Simulation summary

According to vdW-DF-cx, TiRh2Ga (Fm-3m, No. 225) has a volume per atom of 13.9 Å³/atom.

At the GFN1-xTB (tight binding) level, In7P2As4Sb (R3m, No. 160) shows a volume per atom of 28.4 Å³/atom.

At the PET-OMat-S (machine-learned potential) level, Ti2BN (Cmcm, No. 63) shows a volume per atom of 10.2 Å³/atom.

According to r2SCAN+D3(BJ), C6H12N2PdS4 (P-1, No. 2) (-1% (100) biaxial strain) has a volume per atom of 10.8 Å³/atom.

At the rev-vdW-DF2 level, CrFCl2 (Immm, No. 71) shows a volume per atom of 18.7 Å³/atom.

According to PET-MAD-S 1.6 (machine-learned potential), TaNbPd6 (P-6m2, No. 187) (+1% (11-20) biaxial strain) has a volume per atom of 15.5 Å³/atom.

According to HSE06, AgAsF4 (P4/mmm, No. 123) has a volume per atom of 13.3 Å³/atom.

At the GFN1-xTB (tight binding) level, AgI3 (R-3m, No. 166) (at a pressure of 3 GPa) shows a volume per atom of 34.6 Å³/atom.

According to PBEsol, Nb5Pb (Cmmm) has a volume per atom of 18.3 Å³/atom.

At the r2SCAN level, TaV2Ge2 (P4/mbm) shows a volume per atom of 14.8 Å³/atom.

According to HSE06, KLaS2 (R-3m) has a volume per atom of 29.2 Å³/atom. In experiments on it, the volume is 28.79 Å³/atom (300 K, diffraction).

According to SevenNet-0 (machine-learned potential), chalcopyrite ZnGeAs2 (I-42d) (+3% biaxial strain in the (100) plane) has a volume per atom of 24.0 Å³/atom. Measurements on unstrained ZnGeAs2 (I-42d) find a volume of 22.40 Å³/atom (diffraction).

At the PET-MAD-S 1.6 (machine-learned potential) level, PdAgCuS4 (Imma, No. 74) (at a pressure of 3 GPa) shows a volume per atom of 18.0 Å³/atom.

At the LAK level, Hg2CdTe3 (P-3m1, No. 164) shows a volume per atom of 31.0 Å³/atom.

According to r2SCAN, Ag2HgSiS4 (Pmn21, No. 31) (-4.5% (001) biaxial strain) has a volume per atom of 21.3 Å³/atom.

At the r2SCAN level, Ag4In3 (I4/mmm) shows a volume per atom of 20.1 Å³/atom.

According to r2SCAN, Ni2AgSn (Ama2, No. 40) (at a pressure of 2 GPa) has a volume per atom of 14.3 Å³/atom.

According to rev-vdW-DF2, Mg4Pt2PdAg (R-3m, No. 166) has a volume per atom of 16.4 Å³/atom.

At the PBEsol level, Ho2CN2O2 (P-3m1, No. 164) shows a volume per atom of 13.6 Å³/atom.

At the HSE06+D3 level, PTeF3 (Pmn21, No. 31) (at a pressure of 8 GPa) shows a volume per atom of 16.1 Å³/atom.

According to SevenNet-0 (machine-learned potential), UCo2 (Fd-3m, No. 227) has a volume per atom of 13.8 Å³/atom. As measured, it has a volume of 14.16 Å³/atom (diffraction).

According to r2SCAN, FeRh2S4 (P-1) (+1% uniaxial strain along [001]) has a volume per atom of 16.7 Å³/atom.

At the r2SCAN level, Zn3MnO4 (Pmmm, No. 47) shows a volume per atom of 10.0 Å³/atom.

According to PBEsol, YGaCl6 (Fm-3m, No. 225) has a volume per atom of 30.4 Å³/atom.